Simulation summary

## hexagonal Pd₂Ge
r2SCAN results
ħω_p,a: 4.5 eV
ħω_p,c: 5.5 eV

## TiNb₅Ir₂ (#115)
r2SCAN results
ħω_p,a: 4.1 eV
ħω_p,c: 4.3 eV

## Ca₃Ni₇Zn₂ (#166)
r2SCAN results
ħω_p,a: 2.8 eV
ħω_p,c: 2.5 eV

## L12 lanthanum tristannide
r2SCAN results
plasma energy ħω_p: 7.2 eV
Fermi velocity vF (rms): 0.92 ×10⁶ m/s
logarithmic average phonon frequency ω_log: 7.7 meV
λ-weighted rms phonon frequency √⟨ω²⟩: 9.2 meV
λ⟨ω²⟩: 94 meV²
energy below which phonons contribute 50% of the EPC constant λ: 7.2 meV

## LaPdPb (#189)
r2SCAN results
ħω_p,a: 1.8 eV
ħω_p,c: 2.8 eV

## ErCo2B2 (I4/mmm)
r2SCAN results
ħω_p,a: 4.1 eV
ħω_p,c: 5.4 eV

## SrPt5 (P6/mmm)
r2SCAN results
plasma energy ħω_p: 4.8 eV
Fermi velocity vF (rms): 0.57 ×10⁶ m/s
logarithmic average phonon frequency ω_log: 10 meV
λ-weighted rms phonon frequency √⟨ω²⟩: 12 meV
λ⟨ω²⟩: 49 meV²
energy below which phonons contribute 50% of the EPC constant λ: 9.9 meV

## Y₂Au₂In (#127)
r2SCAN results
plasma energy ħω_p: 4.0 eV
Fermi velocity vF (rms): 0.45 ×10⁶ m/s
logarithmic average phonon frequency ω_log: 8.3 meV
λ-weighted rms phonon frequency √⟨ω²⟩: 12 meV
λ⟨ω²⟩: 77 meV²
energy below which phonons contribute 50% of the EPC constant λ: 9.2 meV

## Hf₂RhAu₃ (#99)
r2SCAN results
plasma energy ħω_p: 3.4 eV
Fermi velocity vF (rms): 0.42 ×10⁶ m/s
sum of the spin-up and spin-down DOS at the Fermi energy: 0.44 per eV per atom
λ: 0.60
transport EPC parameter: 0.56
phonon energy at which the cumulative transport electron-phonon coupling reaches half its total: 7.8 meV

## Ho₂NiGe₆ (#38)
r2SCAN results
ħω_p,a: 4.5 eV
plasma frequency along the b axis: 5.0 eV
ħω_p,c: 2.4 eV

## SrGaGe (#194)
r2SCAN results
plasma energy ħω_p: 2.9 eV
Fermi velocity vF (rms): 0.48 ×10⁶ m/s
sum of the spin-up and spin-down DOS at the Fermi energy: 0.34 per eV per atom
λ: 0.74
transport EPC parameter: 0.74
phonon energy at which the cumulative transport electron-phonon coupling reaches half its total: 9.0 meV
experiment: SrGaGe (alloy, P6/mmm): electron–phonon coupling constant = 0.53 (by McMillan's formula, McMillan formula from Tc and Debye temperature)

## BaSn₃ (#194)
PBEsol+SOC results
ħω_p,a: 2.8 eV
ħω_p,c: 7.4 eV

## Ti5CN4 (Immm)
r2SCAN results
plasma energy ħω_p: 6.7 eV
Fermi velocity vF (rms): 0.66 ×10⁶ m/s
sum of the spin-up and spin-down DOS at the Fermi energy: 0.38 per eV per atom
λ: 0.65
transport EPC parameter: 0.85
phonon energy at which the cumulative transport electron-phonon coupling reaches half its total: 31 meV

## Nb4NiSi (P4/mcc)
r2SCAN results
plasma energy ħω_p: 2.8 eV
Fermi velocity vF (rms): 0.22 ×10⁶ m/s
logarithmic average phonon frequency ω_log: 18 meV
λ-weighted rms phonon frequency √⟨ω²⟩: 21 meV
λ⟨ω²⟩: 280 meV²
energy below which phonons contribute 50% of the EPC constant λ: 18 meV

## Sn₅Te₆ (#166)
PBEsol+SOC results
ħω_p,a: 3.0 eV
ħω_p,c: 2.9 eV

## La₆As₂P₃Se (#12)
r2SCAN results
plasma energy ħω_p: 2.8 eV
Fermi velocity vF (rms): 0.64 ×10⁶ m/s
sum of the spin-up and spin-down DOS at the Fermi energy: 0.21 per eV per atom
λ: 0.17
transport EPC parameter: 0.20
phonon energy at which the cumulative transport electron-phonon coupling reaches half its total: 18 meV